DFT results

Compound	Symmetry	System	Method	Remark	Result	experimental value
Ta₃Nb₃Ge₂	R32	-	LAK	-	density of electronic states g(E) within roughly 0.2 eV on either side of the Fermi level 1.080 states/eV per atom	-
HfTaC₂	P4/mmm	-	DFT (PBE)	-	density of electronic states g(E) within roughly 0.2 eV on either side of the Fermi level 0.267 states/eV per atom; average Fermi velocity 8.020 10⁵ m/s	-
MnFePdNi₅	Amm2	under uniaxial strain of -2.4% in the [010] direction	DFT (PBE)	-	density of electronic states g(E) within roughly 0.2 eV on either side of the Fermi level 0.713 states/eV per atom; spin polarisation of the electronic states near the Fermi level -45.35 %; maximum site-projected spin moment 3.438 Bohr magnetons; energy relative to the unstrained structure 3.090 meV atom⁻¹; uniaxial stress (tension positive) -3.387 GPa	-
Ti₂Ni₂GeSi₃	Pm	+3% biaxial strain parallel to (001), zero out-of-plane strain	DFT (r2SCAN)	-	density of electronic states g(E) within roughly 0.2 eV on either side of the Fermi level 0.618 states/eV per atom	-
cubic Laves phase MgZn₂	-	biaxial ε∥ = -1%, (001) plane	DFT (PBEsol)	-	density of electronic states g(E) within roughly 0.2 eV on either side of the Fermi level 0.232 states/eV per atom; energy relative to the unstrained structure 1.840 meV atom⁻¹; ⟨σ∥⟩ (tension positive) -1.623 GPa	-
CsCl-type rhodium aluminide	-	-	DFT (PBE)	-	density of electronic states g(E) within roughly 0.2 eV on either side of the Fermi level 0.291 states/eV per atom; average Fermi velocity 5.463 10⁵ m/s; G_VRH 90.86 GPa; Hill-averaged Young's modulus 236.0 GPa; elastic stiffness coefficient c11 288.1 GPa; elastic stiffness coefficient c12 149.5 GPa	-
Nb₅VN₃	Cm	biaxial ε∥ = -1.5%, (001) plane	RPBE	-	density of electronic states g(E) within roughly 0.2 eV on either side of the Fermi level 0.435 states/eV per atom	-
CoCuAl₂	P4/mmm	[100] axis strained by +1.5%, remaining dimensions unchanged	DFT (PBE)	-	density of electronic states g(E) within roughly 0.2 eV on either side of the Fermi level 0.355 states/eV per atom; average Fermi velocity 6.117 10⁵ m/s; spin polarisation of the electronic states near the Fermi level 1.10 %; maximum site-projected spin moment 0.554 Bohr magnetons; energy relative to the unstrained structure 1.767 meV atom⁻¹; uniaxial stress (tension positive) 3.048 GPa	-
TiTa₃NbC₅	R3m	[0001] axis strained by -3%, remaining dimensions unchanged	DFT (PBEsol)	-	density of electronic states g(E) within roughly 0.2 eV on either side of the Fermi level 0.279 states/eV per atom; energy relative to the unstrained structure 17.95 meV atom⁻¹; uniaxial stress (tension positive) -17.99 GPa	-
NbN	P-62m	-	PW91	-	density of electronic states g(E) within roughly 0.2 eV on either side of the Fermi level 0.152 states/eV per atom	-
Re₆InGeC₂	P4/mmm	-	DFT (PBEsol)	-	density of electronic states g(E) within roughly 0.2 eV on either side of the Fermi level 0.953 states/eV per atom	-
alpha′-Ag3In	Pm-3m	+1.6% biaxial strain in the (111) plane	WC	-	density of electronic states g(E) within roughly 0.2 eV on either side of the Fermi level 0.319 states/eV per atom; average Fermi velocity 11.64 10⁵ m/s	-
rutile VO2	P42/mnm	+2.25% biaxial strain in the (110) plane	DFT (PBEsol)	-	density of electronic states g(E) within roughly 0.2 eV on either side of the Fermi level 0.544 states/eV per atom; spin polarisation of the electronic states near the Fermi level 95.22 %; maximum site-projected spin moment 1.077 Bohr magnetons; energy relative to the unstrained structure 17.03 meV atom⁻¹; ⟨σ∥⟩ (tension positive) 12.38 GPa	-
TaWS₃Se	P3m1	-	rev-vdW-DF2	-	density of electronic states g(E) within roughly 0.2 eV on either side of the Fermi level 0.440 states/eV per atom	-
Co₂Ag₂Al₃	Cm	-	TPSS	-	density of electronic states g(E) within roughly 0.2 eV on either side of the Fermi level 0.479 states/eV per atom	-
HfAs	Fm3̄m	-	DFT (r2SCAN)	-	density of electronic states g(E) within roughly 0.2 eV on either side of the Fermi level 0.440 states/eV per atom; average Fermi velocity 8.548 10⁵ m/s	-
SiSn	R3̄m	-	SCAN	-	density of electronic states g(E) within roughly 0.2 eV on either side of the Fermi level 0.187 states/eV per atom; average Fermi velocity 4.547 10⁵ m/s	-
CoPtNi₂Si₄	Pm	biaxial ε∥ = +1.2%, (001) plane	DFT (LDA)	-	density of electronic states g(E) within roughly 0.2 eV on either side of the Fermi level 0.273 states/eV per atom; energy relative to the unstrained structure 3.695 meV atom⁻¹; ⟨σ∥⟩ (tension positive) 3.908 GPa	-
Nb₃AlN₄	Pm3̄m	-	WC	-	density of electronic states g(E) within roughly 0.2 eV on either side of the Fermi level 0.533 states/eV per atom	-
Au₃Cu	Pm3̄m	[001] axis strained by +2%, remaining dimensions unchanged	DFT (PBEsol)	doubtful	density of electronic states g(E) within roughly 0.2 eV on either side of the Fermi level 0.323 states/eV per atom	-
Al₃Ag	Pm3̄m	in the unit cell of Pt₃Ag	DFT (PBE)	-	density of electronic states g(E) within roughly 0.2 eV on either side of the Fermi level 0.335 states/eV per atom; average Fermi velocity 12.99 10⁵ m/s; G_VRH 29.47 GPa; Hill-averaged Young's modulus 80.78 GPa; elastic stiffness coefficient c11 171.8 GPa; elastic stiffness coefficient c12 70.22 GPa	-
VWN2	P-3m1	-	DFT (PBEsol)	-	density of electronic states g(E) within roughly 0.2 eV on either side of the Fermi level 0.486 states/eV per atom; average Fermi velocity 5.062 10⁵ m/s	-
TaPtS₂Se₂	C2/m	-	DFT (r2SCAN)	-	density of electronic states g(E) within roughly 0.2 eV on either side of the Fermi level 0.538 states/eV per atom	-
Ti₂CSn MAX phase	-	shear strain of +0.75% between the [112̄0] and [11̄00] directions	DFT (PBE)	doubtful: the k-mesh, or the interpolation on it, may be too coarse	density of electronic states g(E) within roughly 0.2 eV on either side of the Fermi level 0.485 states/eV per atom	-
MnFeCoPd	P4mm	-	vdW-DF-C09	-	density of electronic states g(E) within roughly 0.2 eV on either side of the Fermi level 1.161 states/eV per atom; average Fermi velocity 2.109 10⁵ m/s; spin polarisation of the electronic states near the Fermi level 39.02 %; maximum site-projected spin moment 2.736 Bohr magnetons	-
hcp nickel	P6₃/mmc	-	SCAN	-	density of electronic states g(E) within roughly 0.2 eV on either side of the Fermi level 1.073 states/eV per atom; average Fermi velocity 3.619 10⁵ m/s; spin polarisation of the electronic states near the Fermi level -73.73 %; maximum site-projected spin moment 0.735 Bohr magnetons; ΔE vs. FCC 40.48 meV atom⁻¹	Ni (fcc, Fm-3m): ordered moment 0.6 μB (for Ni, 0 K, neutron diffraction)
FePd (iron palladium)	R3̄m	-3% biaxial strain parallel to (0001), zero out-of-plane strain	DFT (PBEsol)	-	density of electronic states g(E) within roughly 0.2 eV on either side of the Fermi level 0.719 states/eV per atom; average Fermi velocity 4.440 10⁵ m/s; spin polarisation of the electronic states near the Fermi level -55.83 %; maximum site-projected spin moment 2.749 Bohr magnetons; energy relative to the unstrained structure 37.33 meV atom⁻¹; ⟨σ∥⟩ (tension positive) -16.19 GPa	unstrained FePd (P4/mmm): ordered moment 3.01 μB (powder, for Fe, neutron diffraction at room temperature)
TiWAl6	Cmmm	-	PBEsol+SOC	-	density of electronic states g(E) within roughly 0.2 eV on either side of the Fermi level 0.241 states/eV per atom	-
Hf9Nb	P-6m2	at 10 GPa	DFT (r2SCAN)	-	density of electronic states g(E) within roughly 0.2 eV on either side of the Fermi level 0.828 states/eV per atom	-
B11 TiAg	P4/nmm	under uniaxial strain of +1.5% in the [100] direction	DFT (LDA)	-	density of electronic states g(E) within roughly 0.2 eV on either side of the Fermi level 0.414 states/eV per atom; average Fermi velocity 4.443 10⁵ m/s; energy relative to the unstrained structure 1.284 meV atom⁻¹; uniaxial stress (tension positive) 1.795 GPa	-
Co₂ZrSi₂	I4/mmm	under uniaxial strain of -0.75% in the [110] direction	DFT (LDA)	-	density of electronic states g(E) within roughly 0.2 eV on either side of the Fermi level 0.493 states/eV per atom; energy relative to the unstrained structure 0.687 meV atom⁻¹; uniaxial stress (tension positive) -2.614 GPa	-
A15 V3Ge	Pm-3n	-1.5% biaxial strain in the (001) plane	DFT (r2SCAN)	-	density of electronic states g(E) within roughly 0.2 eV on either side of the Fermi level 1.268 states/eV per atom; energy relative to the unstrained structure 4.850 meV atom⁻¹; ⟨σ∥⟩ (tension positive) -4.786 GPa	-